DFT results

formula & space group & system & theory & remark & result & measured \\
\hline
Li$_{2}$HPO$_{3}$·H$_{2}$O & P2$_{1}$/c & - & r2SCAN+rVV10 & - & m$_{e}$* (12° from [10$\bar{1}$]) 1.4 m_0; electron effective mass along b 1.8 m_0; electron effective mass m* along a direction tilted 28° from the reciprocal axis a* 3.2 m_0 & - \\
PdPt$_{3}$Zn$_{4}$ & I4/mmm & - & r²SCAN & - & Pd 4d electron count per atom (filled states) 9.5; occupied Pd 4d band center relative to the Fermi level -3.22 eV; Pt 5d electron count per atom (filled states) 9.3; occupied Pt 5d band center relative to the Fermi level -3.40 eV; Zn 3d electron count per atom (filled states) 10; occupied Zn 3d band center relative to the Fermi level -7.43 eV & - \\
La$_{2}$AuGa$_{12}$ & P4/nbm & - & r²SCAN & - & shortest Ga–Ga distance 2.45 Å; first-neighbor distance r(Au–Ga) 2.61 Å; first-neighbor distance r(La–Ga) 3.30 Å & - \\
LaRhGe$_{2}$Si & I4mm & - & r²SCAN & metallic, and in good metals electrons carry most of the heat & B/G 1.95; compressional wave velocity 5.08 km/s; v$_{t}$ 2.80 km/s; mean acoustic wave velocity 3.12 km/s; Debye temperature 347 K; theoretical minimum κ$_{L}$ 0.83 W/m·K & - \\
Cs3Rb2NaAs2 & P3m1 & - & HSE06 & - & calculated minimum vertical gap between the valence and conduction bands 0.67 eV; calculated band gap with SOC 0.38 eV & - \\
Hf3NbC4 & Cmmm & - & r²SCAN & - & elastic constant C$_{11}$ 534 GPa; elastic constant C$_{12}$ 115 GPa; elastic constant C$_{13}$ 138 GPa; elastic constant C$_{22}$ 572 GPa; elastic constant C$_{23}$ 114 GPa; elastic constant C$_{33}$ 535 GPa & - \\
Cs$_{2}$WCl$_{4}$F$_{2}$ & C2/m & - & r2SCAN+U+rVV10 & - & E(VB) − E(VB−1) in the spin channel of the valence-band maximum 0.42 eV & - \\
La$_{2}$YZnS$_{5}$ & Cmc2$_{1}$ & - & r²SCAN & - & G 37.0 GPa; E-modulus 95.1 GPa; ν 0.29; crystallographic density D$_{x}$ 4.85 g/cc; bulk modulus under hydrostatic loading 73.0 GPa; universal anisotropy factor A$_{U}$ 0.61 & - \\
Zr3CoN & Cmcm & - & r²SCAN & - & T$_{C}$ 243 K; magnetic ordering temperature in the mean-field approximation 339 K; Curie–Weiss θ 339 K; spin-wave bandwidth 349 meV & - \\
NdPO4 & P21/c & - & r²SCAN & - & effective mass of holes in the b direction 2.3 m_0; m$_{h}$ at 14° to the (001) plane normal 7.6 m_0; effective mass of holes at 14° to the a-axis 8.8 m_0 & - \\
Rb2MoI2Cl4 & I4/mmm & - & r2SCAN+U+rVV10 & - & largest sphere-integrated spin magnetisation 1.43 μ_B & - \\
RhGeRuO$_{6}$ & P4$_{2}$nm & - & HSE06 & - & highest Ru on-site moment magnitude within atom-centered spheres 1.08 μ_B; highest Rh on-site moment magnitude within atom-centered spheres 0.48 μ_B & - \\
Mg$_{2}$CuAuSb$_{2}$ & Pm & - & r²SCAN & - & Cu 3d electron count per atom (filled states) 9.8; occupied Cu 3d band center relative to the Fermi level -4.08 eV; Au 5d electron count per atom (filled states) 9.7; occupied Au 5d band center relative to the Fermi level -6.09 eV; Sb 5s electron count per atom (filled states) 1.8; occupied Sb 5s band center relative to the Fermi level -10.31 eV & - \\
Na$_{4}$CdU$_{3}$N$_{8}$ & R$\bar{3}$m & - & r²SCAN & - & effective mass of electrons in the (001) plane 3.2 m_0; electron effective mass along c 12 m_0 & - \\
C$_{14}$H$_{14}$O$_{2}$Se & P$\bar{1}$ & - & r2SCAN+rVV10 & - & first-neighbor distance r(C–H) 1.08 Å; first-neighbor distance r(C–O) 1.20 Å; shortest C–C distance 1.36 Å; first-neighbor distance r(C–Se) 1.88 Å & - \\
AgBiP$_{2}$S$_{6}$ & P$\bar{1}$ & - & HSE06 & - & calculated minimum vertical gap between the valence and conduction bands 2.13 eV; calculated band gap with SOC 1.56 eV; calculated smallest direct gap including spin–orbit coupling (SOC) 1.78 eV & band gap 1.7 eV (powder, 295 K, diffuse reflectance) \\
CsRbIrF6 & P312 & 193Ir Mössbauer spectrum & r²SCAN & - & Ir Mössbauer shift δ (w.r.t. Ir metal) -1.69 mm/s & - \\
Ga$_{5}$Bi & Cmmm & - & r²SCAN & - & EFG tensor eigenvalue V$_{zz}$ for Bi -10.7 ×10²¹ V/m²; Bi-site field-gradient asymmetry parameter 0.86; magnitude of C$_{Q}$(Bi) 110 MHz; highest ν$_{NQR}$(Bi) 17.1 MHz & - \\
AuGaTe2 & Pna21 & - & r2SCAN+rVV10 & - & E$_{f}$ -0.2 eV per atom & - \\
Y3Au4Ga2 & C2/m & - & r²SCAN & - & Y 4d electron count per atom (filled states) 2.1; occupied Y 4d band center relative to the Fermi level -2.72 eV; Au 5d electron count per atom (filled states) 9.5; occupied Au 5d band center relative to the Fermi level -5.06 eV; Ga 4s electron count per atom (filled states) 1.3; occupied Ga 4s band center relative to the Fermi level -6.72 eV & - \\
LaNi$_{2}$GeAs & P4/nmm & - & r²SCAN & - & density of states at the Fermi level 0.48 per eV per atom & - \\
RbCa(CO$_{3}$)$_{2}$ & C2/c & - & HSE06 & - & highest O on-site moment magnitude within atom-centered spheres 0.14 μ_B & - \\
Sc$_{3}$CuZn$_{2}$ & P4/mmm & - & r²SCAN & - & ⟨ε$_{2}$^inter⟩ (800–2500 nm) 14 & - \\
ZrSeCl & Pmmn & - & r2SCAN+rVV10 & - & density of states at the Fermi level 0.44 per eV per atom & - \\